Within r2SCAN, Sr2Pd4Sn3Sb (P-4m2) is found to have a reflectance at a wavelength of 450 nm of 40 %, a reflectance at a wavelength of 550 nm of 61 %, a reflectance at a wavelength of 633 nm of 68 % and a reflectance at a wavelength of 650 nm of 69 %.

ScHfZr2N4 (P2/m) was studied in r2SCAN, where its K0 equals 255 GPa.

The 99Ru Mössbauer spectrum of C16H16NO2Ru (P-1) was studied in r2SCAN+rVV10, where its isomeric shift of ruthenium referred to Ru metal equals -0.29 mm/s, its signed quadrupole coupling constant (QCC) of Ru equals 0.84 mm/s, its principal component of the electric field gradient at the ruthenium site equals 10.9 ×10²¹ V/m² and its EFG asymmetry (Ru) equals 0.76.

Experiment gives C6H10Cl2N4 (P21/c) a volume of 10.01 Å³/atom (150 K, diffraction). Within r2SCAN+rVV10, C6H10Cl2N4 (P2_1/c) is found to have a cell volume per atom of 9.7 A^3/atom.

Within r2SCAN, Y5MgCu4 (P4/mmm) is found to have a shortest Y–Cu distance of 2.96 Å and a shortest Y–Mg distance of 3.38 Å.

Within r2SCAN, Sr2CuAg2 (C2/m) is found to have an elastic constant C46 of 0.3 GPa.

ZrRhGe (Pnma) was studied in r2SCAN, where its Zr 4d contribution to N(EF) in states per eV per Zr atom equals 0.87, its Rh 4d contribution to N(EF) in states per eV per Rh atom equals 0.62, its Ge 4s contribution to N(EF) in states per eV per Ge atom equals 0.012 and its Ge 4p contribution to N(EF) in states per eV per Ge atom equals 0.26.

MgPt2P (Pnma) was studied in r2SCAN, where its density of states at the Fermi level equals 0.22 per eV per atom.

CaZn2Ti8O19 (P1) was studied in r2SCAN shifted to the HSE06 gap, where its direct-transition absorption onset at α = 1 × 10⁴ cm⁻¹ equals 4.44 eV, its computed energy difference ΔE (absorption onset minus band gap) equals 0.10 eV, its direct-transition absorption onset at α = 10 × 10⁴ cm⁻¹ equals 4.66 eV, its α_direct at λ = 589 nm equals 0.00 per μm and its ideal solar conversion efficiency of a 0.5 micron thick PV cell without phonon-assisted absorption equals 0.0 %.

C9H12N2O7S (P-1) was studied in r2SCAN+rVV10, where its effective electron mass at 5° to the a* axis equals 22 m_e and its me* (6° from [001]) equals 48 m_e.

ZnTi2Se4 (Fd-3m) was studied in r2SCAN, where its plasma energy ħω_p equals 1.20 eV, its Fermi-surface rms average of vF equals 1.59 ×10⁵ m/s, its product of resistivity and mean free path equals 58.2 ×10⁻¹⁶ Ω m² and its transport spin polarisation equals 93 %.

Within r2SCAN+SOC, Sr2TaO3N (Immm) is found to have a r2SCAN-calculated gap including spin-orbit effects of 1.05 eV.